First-principles data

## sodium cobalt oxide [P63/mmc], temperature: 300
Boltzmann equation in PET-MAD, on a structure that the potential relaxed and DFT didn't results
direction-averaged lattice thermal conductivity at 300 K from the phonon BTE with a machine-learning interatomic potential: 31.38 W/m-K
average isotopically pure lattice thermal conductivity at 300 K (BTE, machine-learning potential): 31.41 W/m-K
relative contribution of four-phonon processes to the scattering of heat-carrying modes at 300 K, from the Boltzmann transport equation with a machine-learned potential: 6 %
phonon mean free path at 50% cumulative lattice thermal conductivity at 300 K (BTE, machine-learning potential): 24.3 nm
expt.: NaCoO2 (R-3m): thermal conductivity = 37 W/(m K) (in the basal plane, 300 K)